DFT results

Calculations on Co4Ni4Pd in I4/mmm with r²SCAN yield a crystallographic density D_x of 9.56 g/cm³, an energy above the convex hull of competing phases of 50 meV per atom, a cohesive energy per atom of 4.60 eV/atom and a D(E_F) of 0.86 per eV per atom. Calculations on CaCO3 in P6_3/mmc, No. 194 with r²SCAN yield a net spin moment of 0.00 μB/atom. With r²SCAN, we obtain for Ta2MoC2 in P4/nmm, No. 129 a volume per atom of 12.1 A^3/atom. Measurements on Zr3O (R-3c) find a volume of 17.83 Å³/atom (diffraction). Calculations on Zr3O in Cmc2_1, No. 36 with GGA-PBEsol yield a volume per atom of 17.4 A^3/atom. With r2SCAN+rVV10, we obtain for Au2WSiTe5 in P1, No. 1 an E_f of 0.03 eV/atom. Calculations on TlBaF5 in Pnma, No. 62 with G₀W₀@r2SCAN yield an offset of the lowest direct bandgap above the fundamental bandgap in one-shot GW before excitonic corrections of 0.00 eV. Calculations on Au3IrOF4 in Cmmm, No. 65 with r²SCAN yield a crystallographic density D_x of 8.67 g/cm³, an energy above the convex hull of competing phases of 188 meV per atom, a cohesive energy per atom of 3.42 eV/atom and a D(E_F) of 0.49 per eV per atom. Experiment gives Zn3N2 (Ia-3) a band gap of 0.99 eV (film, optical gaps extrapolated to remove the Moss-Burstein shift). Calculations on Zn3N2 in P6_3/mmc, No. 194 with r²SCAN yield a calculated electronic band gap of 0.00 eV. Calculations on Zn3WO6 in Pa-3, No. 205 with r²SCAN yield a net spin moment of 0.00 μB/atom. Calculations on BiI2F(01-11) in P-3m1, No. 164 with r2SCAN+rVV10 yield a surface energy of 0.22 J/m². Calculations on BiS2 in Cmc2_1, No. 36 with r2SCAN+rVV10 yield a net spin moment of 0.00 μB/atom. As measured, InSb (F-43m) has a cohesive energy of 2.81 eV per atom (with the zero-point energy taken out). As measured, InSb (zincblende, F-43m) has a density of 5780 kg/m³ (298 K). With r2SCAN+rVV10, we obtain for InSb in R-3m, No. 166 a crystallographic density D_x of 5.61 g/cm³, an energy above the convex hull of competing phases of 67 meV per atom, a cohesive energy per atom of 2.86 eV/atom and a D(E_F) of 0.00 per eV per atom. Calculations on KCuHfS3 in Cmcm, No. 63 with r²SCAN yield a bulk modulus of 45 GPa. With r2SCAN+rVV10, we obtain for Co3Bi in P-1, No. 2 a volume per atom of 16.6 A^3/atom. Calculations on CuMgV2O6 in C2, No. 5 with r2SCAN+U yield a crystallographic density D_x of 4.39 g/cm³ and an energy above the convex hull of competing phases of 42 meV per atom. Calculations on Co2NbMoS6 in C2/m, No. 12 with r2SCAN+rVV10 yield an E_f of -0.88 eV/atom. Calculations on ScGaAl2O6 in Pna2_1, No. 33 with G₀W₀@r2SCAN yield an offset of the lowest direct bandgap above the fundamental bandgap in one-shot GW before excitonic corrections of 0.00 eV. With HSE, we obtain for Sc2Ti2O7 in C2/m, No. 12 a calculated electronic band gap of 5.44 eV. Calculations on Ba4Zn3Fe2Si3O16 in P2_1, No. 4 with r²SCAN yield a calculated smallest direct gap of 1.72 eV. With r2SCAN+D4, we obtain for Li2Bi4Se7 in R-3m, No. 166 a crystallographic density D_x of 6.69 g/cm³, an energy above the convex hull of competing phases of 54 meV per atom and a D(E_F) of 0.06 per eV per atom. Calculations on YCr2Si2 in I4/mmm, No. 139 with r²SCAN yield an elastic shear modulus of 71 GPa and an elastic modulus (E) of 173 GPa. With r2SCANh, we obtain for Na2CoAlO4 in P2/m a volume per atom of 9.2 A^3/atom. Calculations on Zn3Fe2Al4Te12 in I-42m, No. 121 with r²SCAN yield a calculated smallest direct gap of 0.89 eV and a calculated energy gap including spin-orbit interaction of 0.57 eV. Calculations on TaFe6P4 in P-6m2 with r²SCAN yield a volume per atom of 11.6 A^3/atom. Calculations on Mg2Sc2Te5 in C2/c, No. 15 with r2SCAN+rVV10 yield a crystallographic density D_x of 5.10 g/cm³, an energy above the convex hull of competing phases of 41 meV per atom and a cohesive energy per atom of 3.95 eV/atom. With r2SCAN+rVV10, we obtain for La2TiWS6 in P-1 a volume per atom of 20.9 A^3/atom. Calculations on Mo2TeS7 in P1, No. 1 with r2SCAN+rVV10 yield an E_f of -0.54 eV/atom. Calculations on CuInBr4 in P-3, No. 147 with r2SCAN+rVV10 yield a volume per atom of 27.7 A^3/atom. With r2SCAN+U, we obtain for La2NiInO6 in P2_1/c, No. 14 an E_f of -2.63 eV/atom. Calculations on the (110) surface of Ta2WC2 in I4/mmm with GGA-PBEsol yield a work function Φ of 3.93 eV. With r2SCAN+rVV10, we obtain for Bi2SO5 in Pc, No. 7 a net spin moment of 0.00 μB/atom. Calculations on AgInZrTe4 in Cm, No. 8 with r2SCAN+rVV10 yield a crystallographic density D_x of 6.04 g/cm³, an energy above the convex hull of competing phases of 36 meV per atom, a cohesive energy per atom of 3.72 eV/atom and a D(E_F) of 0.11 per eV per atom.